{"formula": "strontium uranium tungsten oxide Sr16UW7O40", "sg": "No. 1", "xc": "r²SCANh", "density [g/cm³]": 6.59, "energy above competing phases [meV/atom]": 17}
{"formula": "Ti-Re-Cd compound Ti5Re3Cd2", "sg": "No. 99", "xc": "r²SCAN+rVV10", "density [g/cm³]": 10.32, "energy above competing phases [meV/atom]": 26, "cohesive energy [eV/atom]": 5.42, "states at Fermi level [per eV per atom]": 0.46}
{"formula": "TaPt", "sg": "Pmma", "case": "(001) surface", "xc": "r²SCAN", "surface energy [J/m2]": 2.18}
{"formula": "NH4Cu3W2S8", "sg": "No. 160", "xc": "HSE06+D3", "volume [Å³/atom]": 21.7}
{"formula": "NaLiSiB3", "sg": "P-3m1", "xc": "r²SCAN+rVV10", "formation energy [eV/atom]": -0.08}
{"formula": "lithium gallium selenide (LiGaSe2)", "sg": "No. 10", "xc": "HSE06", "theoretical least direct gap [eV]": 2.26, "measured": "LiGaSe2 (Pna21): band gap = 3.3 eV (powder, diffuse reflectance)"}
{"formula": "V5O8(PO4)3", "sg": "P-4", "xc": "HSE06", "theoretical band gap [eV]": 3.36}
{"formula": "AgCu2AsS4", "sg": "No. 31", "xc": "the study of doping limits (r²SCAN, against HSE06's band edges)", "n-type doping limit below the conduction-band bottom [eV]": 0.58, "p-type doping limit above the valence-band top [eV]": -0.66}
{"formula": "GeSbBr", "sg": "No. 164", "xc": "r²SCAN+D4", "barrier to sliding [meV/Å²]": 0.81, "barrier to sliding, at the harder gap if there are two [meV/Å²]": 3.35}
{"formula": "CsNaGeSi5As6", "sg": "P21/m", "xc": "G0W0 with spin-orbit coupling", "theoretical band gap [eV]": 2.20}
{"formula": "Hf12Hg3Pb2B6Bi5", "sg": "No. 187", "xc": "r²SCAN+rVV10", "density [g/cm³]": 12.67, "energy above competing phases [meV/atom]": 35, "cohesive energy [eV/atom]": 5.45, "states at Fermi level [per eV per atom]": 0.41}
{"formula": "lanthanum indium nitride LaInN2", "sg": "No. 166", "xc": "r²SCAN", "shear modulus [GPa]": 47, "Young's modulus [GPa]": 128}
{"formula": "Mn-Fe-Co compound Mn5FeCo6", "sg": "No. 65", "case": "(132) surface plane", "xc": "r²SCAN", "surface energy [J/m2]": 2.45}
{"formula": "strontium scandate (SrSc2O4)", "sg": "No. 63", "case": "(130) surface plane", "xc": "r²SCAN", "surface energy [J/m2]": 0.91}
{"formula": "beryllium vanadium oxide BeV2O6", "sg": "No. 2", "case": "element: Li", "xc": "r²SCAN+U", "capacity on filling it with Li [mAh/g]": 64}
{"formula": "Cu2Ga2SF6", "sg": "No. 227", "xc": "r²SCAN", "density [g/cm³]": 5.00, "cohesive energy [eV/atom]": 3.96}
{"formula": "sodium indium aluminum telluride Na3In2AlTe6", "sg": "No. 122", "xc": "HSE06", "theoretical band gap [eV]": 2.38}
{"formula": "aluminum titanium tantalum oxide Al7TiTa16O48", "sg": "No. 42", "xc": "HSE06", "theoretical band gap [eV]": 0.45}
{"formula": "erbium rhodium boride Er2Rh9B6", "sg": "No. 191", "xc": "r²SCAN", "shear modulus [GPa]": 110, "Young's modulus [GPa]": 283}
{"formula": "CsSc2ZrAsTe3", "sg": "R3m", "xc": "r²SCAN", "shear modulus [GPa]": 28, "Young's modulus [GPa]": 71}
{"formula": "ilmenite magnesium metastannate", "xc": "HSE06", "theoretical least direct gap [eV]": 4.76}
{"formula": "HfV2O6", "sg": "C2/m", "xc": "HSE06", "remark": "the magnetic order is undecided", "lead of parallel spins over the best other order [meV per magnetic atom]": -0.7}
{"formula": "(01-1)-oriented Ni24Pt7AuGe30SiB surface", "sg": "No. 1", "case": "slab: large", "xc": "r²SCAN", "adsorption energy of H2O by r2SCAN [eV]": -0.51, "adsorption energy of NH3 by r2SCAN [eV]": -1.13, "adsorption energy of H2O less that of NH3 by r2SCAN [eV]": 0.62}
{"formula": "LiAgVO3(OH)", "sg": "No. 4", "xc": "optB88-vdW", "volume [Å³/atom]": 12.6}
{"formula": "Pt-Pb compound Pt8Pb", "sg": "No. 162", "xc": "r²SCAN", "volume [Å³/atom]": 16.1}
{"formula": "(10-1)-oriented Li3Ca2AlAs2Se2 surface", "sg": "No. 10", "xc": "r²SCAN+rVV10", "surface energy [J/m2]": 0.49}
{"formula": "rubidium aluminum titanium oxide RbAlTiO4", "sg": "No. 11", "xc": "r²SCAN+rVV10", "formation energy [eV/atom]": -3.09}
{"formula": "GeB4O7", "sg": "No. 2", "xc": "r²SCAN", "density [g/cm³]": 2.37, "energy above competing phases [meV/atom]": 55, "cohesive energy [eV/atom]": 6.34}
{"formula": "LiTiZn2", "sg": "Fm-3m", "xc": "r²SCAN", "volume [Å³/atom]": 14.6}
{"formula": "Na2AgSbS4", "sg": "No. 82", "xc": "r²SCAN+rVV10", "theoretical band gap [eV]": 1.23}
{"formula": "strontium lanthanum platinum phosphide SrLaPt6P2", "sg": "No. 10", "xc": "r²SCAN", "density [g/cm³]": 13.17, "energy above competing phases [meV/atom]": -12, "cohesive energy [eV/atom]": 5.71, "states at Fermi level [per eV per atom]": 0.32}
{"formula": "protactinium palladium gallium germanide PaPdGa4Ge", "sg": "No. 123", "xc": "r²SCAN", "volume [Å³/atom]": 18.4}